First-principles data

Cu3V2O8 (P-1) by HSE06 => computed largest gap near EF 2.918 eV, computed occupied-unoccupied gap 2.918 eV, largest single-site spin moment (m_max) 0.761 μB; vs experimental value: band gap = 2.18 eV (powder, diffuse reflectance)
β-aluminium titanate (Cmcm), Se-on-O substitution (next to 2 Al and 1 Ti), 1 out of 30 by PBEsol => substitution energy 5.83 eV
zinc silicate-II by r2SCAN => ΔEf -2.28 eV atom⁻¹; vs experimental value: Zn2SiO4 (R-3): formation enthalpy = -1636.7 kJ/mol, or -2.4233 eV/atom (298 K)
Sn6S2SeTe3 (C2/m), P substituting for Te (site 2 of 2), 1 in 9 by r2SCAN (remark: doubtful: the cells may differ in a second way, such as a distortion that only some of them made, so their differences needn't come from the stated change) => substitution energy 0.53 eV